Computed values

[PBEsol] HfTiCSi (Pmn2₁, no. 31), (001) biaxial strain, ε = -2.4%: lattice parameter a = 2.967 Å, lattice constant b = 6.788 Å, unit-cell parameter c = 5.117 Å, crystal density = 8.588 g/cc, average nearest-neighbor distance = 2.181 Å, shortest center-to-vertex distance in the Ti coordination polyhedron = 2.101 Å
[PBEsol] Nb2W5 (C2/m), -1% biaxial strain in the (010) plane: lattice parameter a = 9.450 Å, lattice constant b = 4.543 Å, unit-cell parameter c = 5.227 Å, crystal density = 16.44 g/cc, average nearest-neighbor distance = 2.719 Å, shortest center-to-vertex distance in the Nb coordination polyhedron = 2.729 Å
[PBEsol] MnFeTi₂O₆ (manganese iron titanium oxide) (R3, no. 146), under an applied pressure of 1.5 GPa: lattice parameter a = 5.023 Å, unit-cell parameter c = 13.78 Å, crystal density = 5.004 g/cc, average nearest-neighbor distance = 1.918 Å, shortest center-to-vertex distance in the Fe coordination polyhedron = 2.015 Å, longest Fe bond length in the first coordination shell = 2.121 Å
[PBE] SnGe₇ (tin germanide) (Pmm2, no. 25): lattice parameter a = 4.147 Å, lattice constant b = 13.64 Å, unit-cell parameter c = 7.184 Å, crystal density = 5.126 g/cc, average nearest-neighbor distance = 2.518 Å, shortest center-to-vertex distance in the Sn coordination polyhedron = 2.610 Å
[PBE] SnSiGe₂ (R3m, no. 160), (0001) biaxial strain, ε = +2%: lattice parameter a = 4.259 Å, unit-cell parameter c = 20.37 Å, crystal density = 4.546 g/cc, average nearest-neighbor distance = 2.513 Å, shortest center-to-vertex distance in the Si coordination polyhedron = 2.426 Å, longest Si bond length in the first coordination shell = 2.561 Å
[PBE+D3(BJ)] 1T-platinum ditelluride, under an applied pressure of 4.5 GPa: lattice parameter a = 4.011 Å, unit-cell parameter c = 4.914 Å, crystal density = 10.92 g/cc, average nearest-neighbor distance = 2.680 Å, shortest center-to-vertex distance in the Te coordination polyhedron = 2.680 Å, longest Te bond length in the first coordination shell = 2.680 Å; vs experiment: PtTe2 (CdI2 type, P-3m1) at ambient pressure: a = 4.01, c = 5.201 Å; PtTe2 (moncheite, P-3m1) at ambient pressure: density 10.16 g/cm³
[PBEsol] BaTi₂O₅ (barium dititanate) (C2, no. 5), (100) biaxial strain, ε = -3.6%: lattice parameter a = 17.32 Å, lattice constant b = 3.769 Å, unit-cell parameter c = 9.083 Å, crystal density = 5.403 g/cc, average nearest-neighbor distance = 1.945 Å, shortest center-to-vertex distance in the Ti coordination polyhedron = 1.725 Å; vs experiment: BaTi2O5 (C2): a = 16.909, b = 3.937, c = 9.419 Å (single crystal, on the paper's own axes); unstrained BaTi2O5 (monoclinic, C2): density 5.2 g/cm³ (single crystal)
[PBEsol] TaMoCo6 (P4/mmm), at 10 GPa: lattice parameter a = 4.998 Å, unit-cell parameter c = 3.530 Å, crystal density = 11.87 g/cc, average nearest-neighbor distance = 2.471 Å, shortest center-to-vertex distance in the Mo coordination polyhedron = 2.473 Å, longest Mo bond length in the first coordination shell = 2.499 Å
[PBE] w-boron nitride, uniaxial [11̄00] strain of +1.2%: lattice parameter a = 2.577 Å, unit-cell parameter c = 4.223 Å, crystal density = 3.416 g/cc, average nearest-neighbor distance = 1.571 Å, shortest center-to-vertex distance in the B coordination polyhedron = 1.571 Å, longest B bond length in the first coordination shell = 1.582 Å; vs experiment: unstrained BN (wurtzite, P63mc): a = 2.55 Å (300 K), density 3.48 g/cm³ (300 K)
[PBE] Ga₃AlP₂As₂ (Cm, no. 8), uniaxial [001] strain of +0.75%: lattice parameter a = 13.16 Å, lattice constant b = 3.969 Å, unit-cell parameter c = 6.937 Å, crystal density = 4.169 g/cc, average nearest-neighbor distance = 2.415 Å, shortest center-to-vertex distance in the Al coordination polyhedron = 2.388 Å
[r2SCAN] SnSi₂CGe₂ (Cm, no. 8): lattice parameter a = 12.56 Å, lattice constant b = 3.682 Å, unit-cell parameter c = 5.381 Å, crystal density = 4.875 g/cc, average nearest-neighbor distance = 2.139 Å, lattice parameter β (conventional cell) = 114.6 degrees
[PBEsol] HfVO4 (P4/mmm), at 12 GPa: lattice parameter a = 3.406 Å, unit-cell parameter c = 4.790 Å, crystal density = 8.768 g/cc, average nearest-neighbor distance = 2.060 Å, shortest center-to-vertex distance in the O coordination polyhedron = 2.049 Å, longest O bond length in the first coordination shell = 2.510 Å
[PBE] CdHfSb₂ (cadmium hafnium antimonide) (R3m, no. 160), under an applied pressure of 1 GPa: lattice parameter a = 4.736 Å, unit-cell parameter c = 21.27 Å, crystal density = 6.444 g/cc, average nearest-neighbor distance = 2.768 Å, mean bond length between the Sb site and its 4 nearest neighbours = 2.828 Å
[PBE+U] MnB3O6 (Ibam): lattice parameter a = 6.097 Å, lattice constant b = 8.301 Å, unit-cell parameter c = 7.566 Å
[PBEsol] Sn₂GeSiO₈ (C2, no. 5), (100) biaxial strain, ε = +1.5%: lattice parameter a = 6.967 Å, lattice constant b = 7.133 Å, unit-cell parameter c = 7.783 Å, crystal density = 4.002 g/cc, average nearest-neighbor distance = 1.741 Å, shortest center-to-vertex distance in the O coordination polyhedron = 1.639 Å
[PBEsol] CsCl-type cobalt aluminide, under an applied pressure of 6 GPa: lattice parameter a = 2.795 Å, crystal density = 6.532 g/cc, average nearest-neighbor distance = 2.421 Å, shortest center-to-vertex distance in the Al coordination polyhedron = 2.421 Å, longest Al bond length in the first coordination shell = 2.421 Å, relative volume change = -2.868 %; vs experiment: CoAl (β, Pm-3m) at ambient pressure: a = 2.854 Å; CoAl (Pm-3m) at ambient pressure: density 6.1 g/cm³
[PBE] Hf₃BC₂ (I4/mmm, no. 139), under an applied pressure of 8 GPa: lattice parameter a = 3.291 Å, unit-cell parameter c = 13.92 Å, crystal density = 12.56 g/cc, average nearest-neighbor distance = 2.282 Å, shortest center-to-vertex distance in the B coordination polyhedron = 2.327 Å, longest B bond length in the first coordination shell = 2.362 Å
[PBE+D3(BJ)] Sb₂Te₃ (antimony tritelluride) (Pnma, no. 62): lattice parameter a = 12.49 Å, lattice constant b = 4.217 Å, unit-cell parameter c = 12.02 Å, crystal density = 6.572 g/cc, average nearest-neighbor distance = 2.911 Å; vs experiment: Sb2Te3 (R-3m): density 6.5 g/cm³ (300 K)
[PBEsol] Ga₂ScInO₆ (gallium scandium indium oxide) (R3, no. 146), (0001) biaxial strain, ε = -2%: lattice parameter a = 5.082 Å, unit-cell parameter c = 14.27 Å, crystal density = 6.167 g/cc, average nearest-neighbor distance = 1.957 Å, shortest center-to-vertex distance in the Ga coordination polyhedron = 1.927 Å, longest Ga bond length in the first coordination shell = 2.048 Å
[PBEsol] FePt2Ni (Pmmm), -1.2% uniaxial strain along [001]: lattice parameter a = 2.677 Å, lattice constant b = 3.664 Å, unit-cell parameter c = 5.320 Å, crystal density = 16.06 g/cc, average nearest-neighbor distance = 2.627 Å, shortest center-to-vertex distance in the Fe coordination polyhedron = 2.635 Å; vs experiment: unstrained FePt2Ni (ferronickelplatinum, P4/mmm): density 15.39 g/cm³
[PBEsol] perovskite Ti₃AlN: lattice parameter a = 4.091 Å, crystal density = 4.475 g/cc, average nearest-neighbor distance = 2.215 Å, shortest center-to-vertex distance in the N coordination polyhedron = 2.046 Å, longest N bond length in the first coordination shell = 2.046 Å; vs experiment: a = 4.112 Å (cubic)
[rev-vdW-DF2] NaSn₂As₂ (sodium tin arsenide) (R3̄m, no. 166): lattice parameter a = 4.050 Å, unit-cell parameter c = 27.62 Å, crystal density = 5.210 g/cc, average nearest-neighbor distance = 2.788 Å; vs experiment: a = 4.004, c = 27.594 Å (trigonal layered, SnAs bilayers, hexagonal setting, powder XRD)
[PBEsol] hexagonal cadmium(II) sulfide, (0001) biaxial strain, ε = +2%: lattice parameter a = 4.212 Å, unit-cell parameter c = 6.591 Å, crystal density = 4.737 g/cc, average nearest-neighbor distance = 2.542 Å, shortest center-to-vertex distance in the Cd coordination polyhedron = 2.542 Å, longest Cd bond length in the first coordination shell = 2.546 Å; vs experiment: unstrained CdS (greenockite, hexagonal, P63mc): density 4.82 g/cm³; unstrained CdS (hexagonal, P63mc): a = 4.137 Å
[r2SCAN] TiGeN2O (Cc): lattice parameter a = 9.802 Å, lattice constant b = 6.000 Å, unit-cell parameter c = 5.244 Å, crystal density = 3.543 g/cc, average nearest-neighbor distance = 1.801 Å, lattice parameter β (conventional cell) = 90.13 degrees